DFT results

Mn₃SO₆ in R3, rhombohedral was studied in LAK, where its calculated band-gap energy equals 1.41 eV.
Pb3Sn2O7 in I4/mmm (at 5 GPa) was studied in DFT (PBEsol), where its calculated band-gap energy equals 2.04 eV.
Rb2SnI6 in Fm-3m was studied in hybrid DFT (HSE06), where its calculated band-gap energy equals 0.91 eV.
ordered Ga₀.₅Al₀.₅N in P3m1, trigonal (P3m1 ordered phase, 33% dissimilar pairs) was studied in HSE06@PBE, where its calculated band-gap energy equals 4.05 eV.
ordered ScGa₀.₅Al₀.₅O₃ in R3, rhombohedral was studied in hybrid DFT (HSE06), where its calculated band-gap energy equals 6.34 eV.
Within PBE+D3(BJ), lead tin phosphide (PbSnP₂) in R3m, rhombohedral is found to have a calculated band-gap energy of 0.46 eV.
Within DFT-LDA, antifluorite potassium telluride is found to have a calculated band-gap energy of 2.15 eV.
aluminum antimonate in P3₁21, trigonal (in the AlAsO₄ lattice) was studied in revTPSS, where its calculated band-gap energy equals 2.74 eV.
Within DFT (PBE), ordered Sn₀.₂₅Ge₀.₆₂₅Si₀.₁₂₅ in P3m1, trigonal (biaxial ε_∥ = -0.8%, (0001) plane) is found to have a calculated band-gap energy of 0.00 eV.
Within LAK, Bi2Al4O9 in Pbam (+2% biaxial strain in the (001) plane, other dimensions held) is found to have a calculated band-gap energy of 3.42 eV.
CuSb₂GaSe₅ in P3m1, trigonal was studied in optB88-vdW, where its calculated band-gap energy equals 0.00 eV.
intermetallic AlW₆ in Fmmm, orthorhombic was studied in DFT (r2SCAN), where its calculated band-gap energy equals 0.00 eV.
In the lab, unstrained Cs2TeCl6 (Fm-3m) shows an optical gap of 3.15 eV (powder, 300 K, UV-vis absorption). Within DFT (PBEsol), vacancy-ordered double perovskite cesium hexachlorotellurate (ε = -1.5% along [110], all other strain components zero) is found to have a calculated band-gap energy of 2.54 eV.
Within DFT (PBE), Si₂GeO₆ in C2, monoclinic (biaxial ε_∥ = +3.6%, (001) plane) is found to have a calculated band-gap energy of 4.43 eV.
Within hybrid DFT (HSE06), lead zirconium tin oxide (Pb₂ZrSnO₆) in Pmm2, orthorhombic is found to have a calculated band-gap energy of 3.42 eV.
ordered Zr₀.₂₅Ti₀.₇₅O₂ in Cmmm, orthorhombic was studied in PBE0, where its calculated band-gap energy equals 4.33 eV.
ordered In₀.₅Al₀.₅Sb in R3m, rhombohedral was studied in DFT (PBE), where its calculated band-gap energy equals 0.45 eV.
In the lab, unstrained Sb2S3 (stibnite, Pnma) shows a band gap of 1.72 eV. Sb2S3 in R-3m (+2.4% biaxial strain in the (0001) plane) was studied in hybrid DFT (HSE06), where its calculated band-gap energy equals 0.49 eV.
Within DFT (PBEsol), NiCuAl2 in P4/mmm (+4.5% biaxial strain in the (001) plane, other dimensions held) is found to have a calculated band-gap energy of 0.00 eV.
Measurements on BP (F-43m) find a band gap of 2.0 eV (zinc blende). zinc blende boron phosphide in F4̄3m, cubic was studied in GW (G0W0@LDA), where its calculated band-gap energy equals 2.07 eV.
Experiment gives unstrained BaS (rock salt, Fm-3m) a band gap of 3.8 eV. Within GW (G0W0@PBEsol), barium sulphide in P6₃/mmc, hexagonal (+2.4% [11̄00] uniaxial strain) is found to have a calculated band-gap energy of 3.65 eV.
When unstrained HfS0.5Se1.5 (alloy, P-3m1) is measured, the band gap is 1.35 eV (300 K, optical absorption edge). Within B3LYP, ordered HfS₀.₅Se₁.₅ in P3m1, trigonal (biaxial ε_∥ = -0.5%, (0001) plane) is found to have a calculated band-gap energy of 1.35 eV.
In experiments on Re3B (Cmcm) at ambient pressure, the band gap is 0 eV (a metal, no gap). rhenium boride (Re₃B) in Cmcm, orthorhombic (at p = 10 GPa) was studied in DFT (r2SCAN), where its calculated band-gap energy equals 0.00 eV.
zirconium ditelluride in Pa3̄, cubic was studied in hybrid DFT (HSE06), where its calculated band-gap energy equals 0.00 eV.